First-principles data

With DFT (LDA), we obtain for tetragonal Sr2GaAl7 intermetallic in P-4m2, No. 115 a theoretical band gap of 0.0 eV.

Calculations on monoclinic tin tetrahydride (SnH4) in C2/c, No. 15 (at 2 GPa) with DD-RSH-CAM yield a theoretical band gap of 6.5 eV.

With hybrid DFT (HSE06), we obtain for trigonal magnesium zinc selenide MgZnSe2 in P3m1, No. 156 a theoretical band gap of 2.8 eV.

With hybrid DFT (HSE06), we obtain for Cd4Zn3S5Te2 in R3m a theoretical band gap of 0.5 eV.

With hybrid DFT (HSE06), we obtain for tetragonal barium sulfate (BaSO4) in I4_1/amd, No. 141 a theoretical band gap of 7.3 eV.

Calculations on Ti2Ru2NiCuAl2 in P-4m2 with optB86b-vdW yield a theoretical band gap of 0.0 eV.

With hybrid DFT (HSE06), we obtain for cubic Ag3AsSe4 in P-43m, No. 215 (-1.6% biaxial strain in the (111) plane) (remark: doubtful) a theoretical band gap of 0.4 eV.

With hybrid DFT (HSE06), we obtain for rhombohedral magnesium cadmium telluride Mg2Cd3Te5 in R3m, No. 160 (-1% biaxial strain in the (10-10) plane) a theoretical band gap of 2.0 eV. In experiments on Cd0.6Mg0.4Te (alloy, F-43m), the band gap is 2.35 eV (film, 5 K).

Calculations on monoclinic BaOCl in C2/m, No. 12 with DD-r2SCANH yield a theoretical band gap of 6.2 eV.

Calculations on Cd3Hg2Se5 in R3m (+0.5% biaxial strain in the (10-10) plane) with hybrid DFT (HSE06) yield a theoretical band gap of 0.6 eV.

With r2SCAN+D3(BJ), we obtain for monoclinic InMg2NaSe3S in Cm, No. 8 a theoretical band gap of 2.7 eV.

With vdW-DF3-opt1, we obtain for monoclinic NbTeS in P2/m, No. 10 a theoretical band gap of 0.0 eV.

Calculations on monoclinic ZnMg3SeTe3 in Cm, No. 8 (-0.75% biaxial strain in the (100) plane) with TASK yield a theoretical band gap of 3.3 eV.

With DFT (LDA), we obtain for Cs2HgClBr3 in Immm a theoretical band gap of 1.1 eV.

Calculations on CsPbBr3 in R-3c (-1.5% biaxial strain in the (0001) plane) with DFT (r2SCAN) yield a theoretical band gap of 2.3 eV.

With DFT (PBEsol), we obtain for orthorhombic scandium cobalt carbide ScCoC2 in Amm2, No. 38 a theoretical band gap of 0.0 eV.